According to r2SCAN, BaVS3 [Fdd2] has a V/N of 23.1 Å^3/atom. In experiments on BaVS3 (P63/mmc), the volume is 21.97 Å³/atom (diffraction).

At the PBE level, magnesium zinc oxide (MgZnO2) [No. 141] shows a V/N of 9.9 Å^3/atom.

At the r2SCAN level, yttrium ruthenium silicide (YRuSi) [No. 129] (no spin) shows a V/N of 19.2 Å^3/atom.

According to r2SCAN, NaNO2 [No. 59] has a calculated band gap of 2.48 eV. Experimentally, NaNO2 (Imm2) has an optical gap of 3.22 eV (77 K, optical absorption onset).

According to spin-polarised G0W0 from r2SCAN (with PBE+U's spin-orbit coupling added), manganochromite (Cr2MnO4) has a CBM exchange splitting Δ_ex (G₀W₀/r²SCAN + SOC) of 0.00 eV, a r2SCAN+G0W0 band gap with SOC of 3.63 eV and an energy of the lowest unoccupied d level above the conduction band minimum (G0W0 on r2SCAN, with SOC) of 0.00 eV.

According to PBE, cobalt beryllium silicide (CoBe4Si) [No. 216] has a calculated band gap of 0.00 eV.

At the G0W0 from r2SCAN level, GeSiH2 [P213] (start: r²SCAN) shows a smallest direct energy gap from single-shot GW with r²SCAN orbitals and eigenvalues of 4.21 eV and a G₀W₀/r²SCAN gap difference E_g(direct) − E_g(fundamental) of 0.06 eV.

At the PBE level, yttrium nitride (YN) [No. 194] shows a volumetric mass density of 4.95 g cm⁻³, a formation energy ΔE_cp relative to the most competing phases of 88 meV per atom and a cohesive energy E_c of 6.35 eV per atom. In experiments on YN (Fm-3m), the cohesive energy is 1197 kJ/mol (heats of formation). In experiments on YN (phase not stated), the density is 5.9 g/cm³ (theoretical density, cubic).